Task: estimate the HSE06 hybrid DFT result for Cd3PI3 (space group Pm).
Answer: theoretical band gap 2.31 eV

Task: estimate the r2SCAN meta-GGA result for IrAsS (space group Pca21) (carriers: electrons, per-atom: 0.1).
Answer: superconducting temperature with 0.1 electrons per atom in r2SCAN 2.4 K, superconducting temperature by anisotropic theory with 0.1 electrons per atom in r2SCAN 3.3 K, electron-phonon coupling λ with 0.1 electrons per atom in r2SCAN 0.48 and logarithmic mean energy of the phonons that couple with 0.1 electrons per atom in r2SCAN 22.9 meV

Task: estimate the HSE06 hybrid DFT result for rhombohedral strontium gallium oxide SrGa2O4 (space group R-3m, #166).
Answer: theoretical least direct gap 3.65 eV, density 5.15 g/cm³ and energy above competing phases 205 meV/atom

Task: estimate the phonons alone in r2SCAN, at 300 K result for tetragonal scandium nickel silicide ScNi2Si2 (space group I4/mmm, #139).
Answer: mean free path of electrons at 300 K in r2SCAN 6.6 nm

Q: What does r2SCAN+D4 give for triclinic LiTiOF3 (space group P1, #1)?
A: The density is 3.29 g/cm³.

Q: What does r2SCAN meta-GGA give for orthorhombic rubidium silver fluoride RbAgF2 (space group Pmmn, #59)?
A: The density is 5.41 g/cm³ and the cohesive energy is 3.31 eV/atom.

Q: What does an independent-particle absorption spectrum (r2SCAN+rVV10, shifted to HSE06's gap) give for SbSBr (space group Pnma)?
A: The electronic permittivity by independent particles is 8.05, the spread of the onset of absorption between polarisations is 0.23 eV and the theoretical height of the onset of absorption above the band gap is 0.24 eV.

Task: estimate the GGA-PBEsol result for tetragonal Y-Mg-Ru compound YMg2Ru2 (space group I4/mmm, #139).
Answer: energy of formation 0.01 eV/atom

Task: estimate the r2SCAN meta-GGA result for CaMgSn2O6 (space group R-3).
Answer: density 5.36 g/cm³, energy above competing phases 25 meV/atom and cohesive energy 5.10 eV/atom

Task: estimate the r2SCAN meta-GGA result for cubic Na-Li-Bi compound NaLi2Bi (space group Fm-3m, #225).
Answer: net moment 0.00 μB/atom

Q: What does r2SCAN meta-GGA give for Fe5Co4Si3 (space group P3m1)?
A: The net moment is 1.33 μB/atom.

Q: What does r2SCAN meta-GGA give for Ta2Ni2H3 (space group P-4m2)?
A: The highest vibration at Γ, without the longitudinal shift is 1303 cm⁻¹, the lowest optical vibration is 87 cm⁻¹ and the frequency of H in step with its own copies is 1123 cm⁻¹.

Task: estimate the DD-r2SCANH result for LiBO2 (space group I-42d).
Answer: theoretical band gap 11.44 eV
As measured, LiBO2 (P21/c) has an optical gap of 7.56 eV (vacuum-UV transmission cutoff).

Task: estimate the r2SCAN meta-GGA result for rhombohedral Ac2PBr (space group R-3m, #166).
Answer: density 7.27 g/cm³, energy above competing phases 18 meV/atom, cohesive energy 4.65 eV/atom and states at Fermi level 0.36 per eV per atom

Task: estimate the r2SCAN meta-GGA result for triclinic lanthanum osmium hydride LaOsH6 (space group P-1, #2).
Answer: density 7.20 g/cm³, energy above competing phases 200 meV/atom and cohesive energy 3.51 eV/atom

Task: estimate the r2SCAN+rVV10 result for cubic Y-Rh-Bi compound YRhBi (space group F-43m, #216).
Answer: volume 24.0 Å³/atom